Computed values

Crystal & Space group & Functional & Lowest optical phonon frequency at Γ from r2SCAN+U (negative if imaginary) [cm-1] & Highest zone-centre mode frequency from r²SCAN+U, neglecting LO–TO splitting [cm-1] & r2SCAN+U frequency of the lowest cell-doubling zone-boundary phonon (imaginary modes listed as negative) [cm-1] & Largest imaginary phonon frequency (r2SCAN+U, reported as negative, 0 if none) [cm-1] & Upper limit of the r²SCAN+U phonon spectrum [cm-1] & r²SCAN+U mean phonon frequency ⟨ω⟩ [cm-1] & measured \\
\hline
Ni1 O6 Te1 Ti1 & P4$_{2}$nm & harmonic phonons (r2SCAN+U, with PBEsol+U's Born charges) & 106 & 816 & 65 & 0 & 816 & 403 & - \\
Cr2F5 & C2/c & harmonic phonons (r2SCAN+U, with PBEsol+U's Born charges) & 45 & 625 & 52 & 0 & 716 & 303 & - \\
Mg2SiO4 & Fd-3m & r2SCAN+U, harmonic & 209 & 833 & 188 & 0 & 976 & 481 & highest zone-centre phonon 834 cm⁻¹ (Raman) \\
spinel Ni$_{2}$GeO$_{4}$ & - & harmonic phonons (r2SCAN+U, with PBEsol+U's Born charges) & 167 & 755 & 120 & 0 & 770 & 386 & - \\